DFT results

| formula | symmetry | case | functional | remark | result | experimental value |
|---|---|---|---|---|---|---|
| In4Te2SeS | P3m1 | biaxially strained by -3% in the (0001) plane | TPSS | - | calculated largest Eg near the Fermi energy 0.327 eV; calculated energy gap between occupied and unoccupied states 0.327 eV | - |
| NiSi2 | Fm-3m | (111) surface, 12.5 Å film | GGA-PBEsol | - | specific surface energy 1.21 J/m² | - |
| ordered KCl0.5Br0.5 | R-3m | v(Br)^{0}, cell size N_atoms = 28 | GGA-PBEsol | - | calculated largest Eg near the Fermi energy 3.700 eV; calculated energy gap between occupied and unoccupied states 0.104 eV | - |
| NbMoRu6 | P4/mmm | neutral Mo vacancy, under +2% of biaxial strain in the (001) plane, 32-atom cell, from the pure elements | LAK | doubtful: it includes the strain energy of another functional's geometry | E_form 2.94 eV | - |
| CrMoSi2(0 0 1) surface | P2_1 | 9.4 Å thick film | GGA-PBEsol | - | specific surface energy 2.50 J/m² | - |
| V3Si4As2 | C222 | - | GGA-PBEsol | - | V/N 13.2 Å³/atom | - |
| AlNb(0 1 0) surface | Cmmm | 12.9 Å thick film | GGA-PBEsol | - | DOS near EF (about ±0.2 eV) 0.551 states/eV per atom | - |
| wurtzite gallium antimonide(11-20) surface | P6_3mc | 12.9 Å thick film | GGA-PBE | - | calculated smallest valence-to-conduction band gap at the same k-point 1.003 eV | GaSb (P63mc): band gap 0.84 eV (nanostructure, monochromated valence EELS onset) |
| Zn2HgCdS4(11-20) surface | P3m1 | 9.8 Å thick film | GGA-PBEsol | - | calculated smallest valence-to-conduction band gap at the same k-point 1.546 eV | - |
| ZrTi5N6 | C2/m | (010) surface, 13.7 Å film | GGA-PBE | - | average nearest-neighbor distance ⟨dNN⟩ 2.074 Å; distance between the top and bottom atomic planes of the slab 12.16 Å; shortest interatomic distance d_min 2.006 Å | - |
| Heusler AlMn2V(1 1 0) surface | - | 6.2 Å thick film | GGA-PBE | doubtful | workfunction 4.83 eV | - |
| ordered Si0.375Ge0.625 | Cm | Sb(Si) (next to 1 Ge and 3 Si), with 16.7% antimony | PBE+rVV10L | - | calculated energy gap between occupied and unoccupied states 0.000 eV | - |
| InGa2Al2Sb5 | R3m | - | PET-OMat-S (machine-learned potential) | - | formation energy per atom -0.12 eV atom⁻¹ | - |
| Fe3Mn3SbP2 | P-6 | - | GGA-PBEsol | - | DOS near EF (about ±0.4 eV) 0.636 states/eV per atom; spin polarization near EF -45.15 %; largest on-site spin moment 2.745 Bohr magnetons | - |
| TiNbN2 | I41/amd | (001) surface, 4.3 Å film | GGA-PBEsol | - | DOS near EF (about ±0.2 eV) 0.780 states/eV per atom | - |
| orthorhombic tridymite (SiO2) | C2221 | - | GGA-PBE | - | formation energy per atom -2.81 eV atom⁻¹ | SiO2 (α-quartz): formation enthalpy -910.7 kJ/mol (298 K, assessed for consistency with phase equilibria) |
| SnGe | F-43m | (110) surface, 8.8 Å film, hydrogen-capped | GGA-PBEsol | - | IP 4.52 eV | - |
| InZnNiLu(1 1 0) surface | F-43m | 9.1 Å thick film | PET-OMat-S (machine-learned potential) | - | specific surface energy 0.95 J/m² | - |
| Sb2Se2Te | R3m | - | r2SCAN+D3(BJ) | - | cell parameter a 4.111 Å; unit-cell parameter c 29.53 Å | a = 4.112, c = 29.495 Å (diffraction) |
| In2GaAlN4 | I-4 | - | HSE06@PBE | - | calculated largest Eg near the Fermi energy 2.042 eV; calculated energy gap between occupied and unoccupied states 2.042 eV | - |
| grattarolaite (Fe3PO7) | - | v(O)^{0} (2-fold site), cell size N_atoms = 33 | GGA-PBEsol | not the ground state | displacement d_max of the most displaced host atom 0.221 Å | - |
| Ni3ZnO4 | R-3m | Al(Ni), on 1 of 12 sublattice sites | r²SCAN | doubtful: it includes the strain energy of another functional's geometry | substitution energy -2.79 eV | - |
| H5AsP2O10 | P-1 | - | LDA | - | V/N 9.2 Å³/atom | - |
| B6N3AsP2 | P31m | - | LDA | doubtful: the gap is so narrow that the bands may be inverted | orientationally averaged effective hole mass (harmonic average) 0.343 m0 | - |